Computed values

Calculations on RbHS (Cmcm) (at 4.5 GPa) with r²SCAN yield a crystallographic density D_x of 3.237 g/cm³, an average nearest-neighbor distance of 1.850 Å, a shortest bond length from Rb to its first coordination sphere of 2.871 Å, a first-shell Rb bond distance (max.) of 3.394 Å and a relative volume change of -21.99 %. Calculations on In2CaS3O (Cm, #8) with r²SCAN yield a V/N of 21.2 Å3/atom. With PBEsol, we obtain for InCuPt2 (I4/mmm, #139) a bulk modulus B of 198 GPa. Calculations on TiSe2 (P21/c) with GFN1-xTB (tight binding) yield a calculated band gap E_g of 0.28 eV. As measured, TiSe2 (1T, normal state (1x1x1), P-3m1) has a band gap of 0.08 eV (300 K, ARPES). Calculations on BiLuSrBaO6 (F-43m, #216) with LDA (remark: doubtful) yield a hole conductivity effective mass (directional harmonic mean) of 0.879 m_0. Calculations on Al2Co4TiSc (P4/mmm, #123) with MACE-MPA-0 (machine-learned potential) yield a bulk modulus B of 172 GPa. Calculations on NbRhPb (F-43m) with PBEsol yield a hole conductivity effective mass (directional harmonic mean) of 0.426 m_0, a polycrystalline shear modulus in the Voigt-Reuss-Hill approximation of 55.22 GPa, a Young's modulus (Voigt–Reuss–Hill average) of 148.6 GPa, an elastic tensor component C11 of 236.7 GPa and an elastic tensor component C12 of 122.8 GPa. Calculations on GaZnBa (P4/nmm, #129) with HISS (remark: doubtful: the average over energy may be far from the value at the Fermi level itself, and can even change the other way) yield a near-Fermi-level density of states (DOS, window half-width ≈ 0.2 eV) of 0.493 states/eV per atom. With HSE06, we obtain for ZnSrP (C2/m, #12) a lowest ω_opt(Γ) (< 0 if imaginary) of 99.73 cm^-1. With PBEsol, we obtain for ZnNbTi (Imm2, #44) an E_f of -0.07 eV atom⁻¹. With PET-MAD-S 1.6 (machine-learned potential), we obtain for In3RhIrTi3 (P-6, #174) (remark: without LO-TO splitting) a maximum zone-center phonon frequency (no LO-TO splitting) of 277 cm^-1. Calculations on Ta2SiC (Immm) with LDA yield a near-Fermi-level density of states (DOS, window half-width ≈ 0.2 eV) of 0.292 states/eV per atom and a mean Fermi speed of 5.146 10⁵ m/s. With PET-OMAD-S (machine-learned potential), we obtain for monoclinic yttrium niobate a bulk modulus B of 150 GPa. Calculations on GaNb (Cmcm, #63) with LDA yield a lowest ω_opt(Γ) (< 0 if imaginary) of 97.57 cm^-1. With rVV10, we obtain for InSnGaF6 (P3) a bulk modulus B of 22 GPa. Calculations on Sn3HfSSe7 (P3m1, #156) with PET-OMat-S+D3(BJ) (machine-learned potential) yield a V/N of 25.0 Å3/atom. Calculations on MgTe (P-3m1) with HSE06+D3(BJ) yield a calculated E_g^dir of 2.698 eV. When MgTe (F-43m) is measured, the band gap is 3.67 eV (2 K). Calculations on ordered Cd0.75Mg0.25Se0.25Te0.75 (R3m, #160) with PBEsol yield a V/N of 32.3 Å3/atom. Calculations on ordered In0.4Al0.6N (R-3m, #166) (at 5 GPa) with r²SCAN yield a lowest ω_opt(Γ) (< 0 if imaginary) of 95.08 cm^-1, an average κ_L at 300 K of 14.84 W m⁻¹ K⁻¹, a 300 K lattice thermal conductivity (LTC) transverse to the c axis of 16.48 W m⁻¹ K⁻¹, a κ_L,c(300 K) of 11.54 W m⁻¹ K⁻¹ and a κ_l,avg (300 K, no isotope scattering) of 14.86 W m⁻¹ K⁻¹. With vdW-DF-C09, we obtain for AuO2F6 (P-1, #2) (at 3 GPa) a calculated band gap E_g of 0.35 eV. Calculations on defect chalcopyrite cadmium aluminum selenide (I-4, #82) (on the lattice of MgAl2Se4) with evGW0@r²SCAN yield a calculated E_g^dir of 3.704 eV. Measurements on unstrained CdAl2Se4 (I-4) find a band gap of 3.08 eV (13 K, optical energy gap). Calculations on ordered Ta0.5Nb3.5Al0.5Ga0.5Ge (P1, #1) with HSE06 yield an E_f of -0.41 eV atom⁻¹. With r²SCAN, we obtain for ScAgSe2 (I-42d, #122) (on the lattice of AgInSe2) (remark: without LO-TO splitting) a maximum zone-center phonon frequency (no LO-TO splitting) of 272 cm^-1. With SOGGA11, we obtain for AlLuCO (R-3m, #166) an E_f of -1.66 eV atom⁻¹. Calculations on PtPd3Ti2Zr2Si4 (Fmm2, #42) with HSE06 yield a crystallographic density D_x of 7.128 g/cm³, an average nearest-neighbor distance of 2.556 Å, a lattice parameter a of 8.408 Å, a b lattice parameter of 8.420 Å, a length of lattice vector c of 11.91 Å and an average distance from Pt to its 8 nearest neighbors of 2.581 Å. With MACE-MPA-0+D3(BJ) (machine-learned potential), we obtain for Ta3NaRb2O9 (P-3m1, #164) (remark: without LO-TO splitting) a maximum zone-center phonon frequency (no LO-TO splitting) of 892 cm^-1. With SevenNet-0 (machine-learned potential), we obtain for ordered Hf0.5Zr0.5N (I41/amd, #141) (remark: without LO-TO splitting) a maximum zone-center phonon frequency (no LO-TO splitting) of 395 cm^-1. With r²SCAN, we obtain for SrAuGa3 (I4mm) a crystallographic density D_x of 7.786 g/cm³, an average nearest-neighbor distance of 2.744 Å, a lattice parameter a of 4.349 Å, a length of lattice vector c of 11.14 Å and an average Au-site bond length (5 nearest neighbors) of 2.618 Å. Calculations on PtTiZrSe6 (P3m1, #156) with r²SCAN+D3(BJ) yield a crystallographic density D_x of 6.503 g/cm³, an average nearest-neighbor distance of 2.584 Å, a lattice parameter a of 3.686 Å, a length of lattice vector c of 17.53 Å and an average Zr-site bond length (6 nearest neighbors) of 2.670 Å. With r²SCAN, we obtain for KH2N (P21/m, #11) a V/N of 13.1 Å3/atom. When it is measured, the volume is 13.86 Å³/atom (diffraction). Calculations on Mn2BaSb2 (Fmmm, #69) with PET-OMat-S (machine-learned potential) yield a V/N of 26.9 Å3/atom. With PET-OMat-S (machine-learned potential), we obtain for Pd2TaHf3 (P4mm, #99) a bulk modulus B of 141 GPa.